DFT results

Be7SiN6 (Cm) was studied in r2SCAN, where its enthalpy of formation equals -1.2 eV per atom. Within r2SCAN, AlAg (P2_13) is found to have an enthalpy of formation of 0.0 eV per atom. Measurements on Mg2Hg (phase not stated) find a formation enthalpy of -79.9 kJ/mol (298 K, Knudsen effusion mass spectrometry). Within r2SCAN, Mg2Hg (Pmma) is found to have an enthalpy of formation of -0.2 eV per atom. ThRb2O3 (C2/m) was studied in HSE06, where its enthalpy of formation equals -2.6 eV per atom. As measured, PtPr (Cmcm) has a formation enthalpy of -206.9 kJ/mol (298 K, high temperature calorimetry). PtPr (Pnma) was studied in r²SCAN+rVV10, where its enthalpy of formation equals -1.2 eV per atom. Within optB86b-vdW, La2PBr2 (P-3m1) is found to have an enthalpy of formation of -1.9 eV per atom. Within r²SCAN+rVV10, InNa7S3 (P4/nmm) is found to have an enthalpy of formation of -1.1 eV per atom. BaPdBr6 (P312) was studied in rev-vdW-DF2, where its enthalpy of formation equals -0.9 eV per atom. Within r2SCAN, Al3Ag4Si3O12Cl sodalite is found to have an enthalpy of formation of -2.4 eV per atom. Within r2SCAN, NiMgAs (P4/nmm) is found to have an enthalpy of formation of -0.5 eV per atom. When Cu3Se2 (P-421m) is measured, the formation enthalpy is -98.9 kJ/mol (powder, 298.15 K, calorimetry). Within r2SCAN, Cu3Se2 (P-421m) is found to have an enthalpy of formation of -0.2 eV per atom. Within r2SCAN, BeNb2B2 (P4/mbm) is found to have an enthalpy of formation of -0.5 eV per atom. Sc3PbC (Pm-3m) was studied in PBEsol, where its enthalpy of formation equals -0.8 eV per atom. Within r²SCAN+rVV10, NbNaN2 (Cm) is found to have an enthalpy of formation of -1.0 eV per atom. Mn2PbO6 (P-31m) was studied in r²SCAN+rVV10, where its enthalpy of formation equals -1.8 eV per atom. Within r2SCAN, In3TlAu3La (Pmm2) is found to have an enthalpy of formation of -0.5 eV per atom.